Calculated properties

When Al3Ni2Th (space group P6/mmm) is calculated with r²SCAN, the volume is 16.4 Å³/atom.

We ran r2SCAN+U+rVV10 on Mo2O3 (space group R-3c) and found that its formation energy is -1.95 eV/atom.

When Rh4Ta4Hf2Mg (space group R-3m) is calculated with PBE, the volume is 17.1 Å³/atom.

When VBeLiO4 (space group I-4) is calculated with HSE06, the theoretical band gap is 5.29 eV.

When BaRh2Sb2 (space group P4/nmm) is calculated with r2SCAN+rVV10, the formation energy is -0.79 eV/atom.

We ran G0W0 with the Wannier-Mott model (from r2SCAN) on I6BrCl (space group P1) and found that its energy of the lowest direct exciton by G0W0 and the Bethe-Salpeter equation is 2.18 eV.

When CdBiS2Br (space group C2/m) is calculated with r²SCAN, the bulk modulus is 39 GPa.

We ran r²SCAN on Gd5O10Se2Br3 (space group C2/m) and found that its density is 6.44 g/cm³, its energy above competing phases is -2 meV/atom and its cohesive energy is 5.57 eV/atom.

When NpCaO4 (space group R-3m) is calculated with PBE, the volume is 12.8 Å³/atom.

When CoNi3O4 (space group Pm-3m) is calculated with r²SCAN, the density is 6.74 g/cm³ and the cohesive energy is 4.79 eV/atom.

When Al2B2P2O11 (space group C2) is calculated with r²SCAN, the volume is 17.6 Å³/atom.

When Mg12Li17 (space group I-43m) is calculated with PBEsol, the formation energy is -0.01 eV/atom.

When NaGeSbO5 (space group C2/c) is calculated with r²SCAN, the volume is 12.3 Å³/atom. Experiment gives it a volume of 12.21 Å³/atom (diffraction).

When WNa2O4 (space group Fddd) is calculated with PBE, the volume is 16.0 Å³/atom. Experimentally, WNa2O4 (Fd-3m) has a volume of 13.59 Å³/atom (298 K, diffraction).

When Li2BaTe2 (space group I4/mmm) is calculated with PBE, the volume is 28.8 Å³/atom.

When Ce3Th2O10 (space group C2/m) is calculated with r2SCAN+U, the net magnetic moment is 0.00 μB/atom.